Calculated properties

Compound	Space group	System	Functional	Remark	Result	experiment
(010)-oriented zinc silicate surface	Pbam	9.4 Å film	r²SCAN+D3(BJ)	-	computed VBM–CBM gap 2.64 eV	bulk Zn2SiO4 (willemite, R-3): band gap 5.4 eV
Cs2O6BrCl	Cm	(010) surface, 9.6 Å film	PBEsol	-	ionisation energy 6.52 eV	-
copper manganese tin sulfide	Fmm2	-	LDA	-	magnetization M 0.55 μB/atom	Cu2MnSnS4 (I-42m): saturation moment per atom 0.5875 μB (in a saturating field, 1.4 K, vibrating-sample magnetometry)
TaGa2Al	I-4m2	(100) surface, 7.6 Å film	r2SCAN	-	WF 4.50 eV	-
AuK$_3$Ge$_4$	Pmmn	neutral gold monovacancy, 32-atom cell	r2SCAN	-	computed highest occupied to lowest unoccupied eigenvalue gap 0.000 eV	-
HgZn5Te6	Cm	(010) surface, 13.0 Å film	HSE06@PBE	-	computed VBM–CBM gap 2.03 eV	-
Ni$_2$PtTiSi$_4$	Pm	cobalt-for-nickel substitution (site 1 of 2), 1 in 8	PW91	-	DOS within ~0.4 eV of E$_F$ 0.567 states/eV per atom	-
(001)-oriented rock salt hafnium nitride surface	-	11.2 Å film	PBEsol	-	mean nearest-neighbour (NN) spacing 2.207 angstrom; height difference between the highest and lowest nuclei in the film 9.154 angstrom; minimum distance between any two atoms 2.148 angstrom	-
GaTeCl	Pnnm	neutral hydrogen in an interstitial position, 24-atom cell	PBE+D3(BJ)	-	computed largest energy gap near the Fermi level 1.386 eV; computed highest occupied to lowest unoccupied eigenvalue gap 0.000 eV	-
W$_2$Ta$_2$CN$_3$	P3m1	oxygen-for-nitrogen substitution (next to 6 W), 1 in 12	r2SCAN	-	DOS within ~0.4 eV of E$_F$ 0.230 states/eV per atom	-
BaGa3Au2	P-3m1	-	r2SCAN	-	computed VBM–CBM gap 0.00 eV	-
NiCu	Pm-3m	-	PBE	-	average band velocity magnitude at E$_F$ 2.071 10⁵ m/s; maximum atom-resolved spin moment 0.102 μB	-
Ca$_2$BaF$_6$	P$\bar{3}$m1	-	PBEsol	without LO-TO splitting	top zone-centre optical mode 391 cm⁻¹	-
tetragonal chromium monoboride	I4$_1$/amd	-	PBEsol	-	V/N 8.1 Å3/atom	CrB (Cmcm): volume 8.55 Å³/atom (diffraction)
NbWSi4	C2/m	(100) surface, 16.1 Å film	rSCAN	-	DOS within ~0.2 eV of E$_F$ 0.412 states/eV per atom	-
(110)-oriented NiCo$_2$Fe$_3$ surface	P4/mmm	6.1 Å film	PBE	-	DOS within ~0.2 eV of E$_F$ 0.731 states/eV per atom; DOS spin polarization near E$_F$ -52.12 %; maximum atom-resolved spin moment 2.961 μB	-
Ni$_3$IrGeSi$_3$	Pm	antimony-for-silicon substitution (next to 2 Ge, 1 Ir and 5 Ni), 8.33% Sb	vdW-DF	-	DOS within ~0.4 eV of E$_F$ 0.298 states/eV per atom	-
MgAl2H8	P-3m1	sheet, 1 layer	LDA	-	cleavage energy 0.44 J/m^2	-
GaMnGe	P4/nmm	-	PBEsol	-	DOS within ~0.2 eV of E$_F$ 0.597 states/eV per atom; DOS spin polarization near E$_F$ -4.88 %; maximum atom-resolved spin moment 2.128 μB	ordered moment 1.66 μB (Cu2Sb type, for Mn, M(I) site)
(001)-oriented ReCsN$_2$F$_2$ surface	C2/c	9.2 Å film	PBE	-	electron affinity 3.55 eV	-
Be2Cd2Se3Te	Pmm2	-	PBE	-	conduction-band effective mass 0.13 mₑ	-
Zn$_3$MgO$_4$	Pm	nickel-for-zinc substitution (site 2 of 6), 1 in 12	PBEsol	-	cell spin magnetic moment 2.062 μB; maximum atom-resolved spin moment 1.531 μB	-
GeSi$_2$C$_2$Sn	P3m1	neutral silicon on the tin site, 24-atom cell	r2SCAN	-	DOS within ~0.4 eV of E$_F$ 0.104 states/eV per atom	-
AlNaSi	P4/nmm	neutral sodium on the aluminum site, 24-atom cell	r2SCAN	-	DOS within ~0.4 eV of E$_F$ 0.203 states/eV per atom	-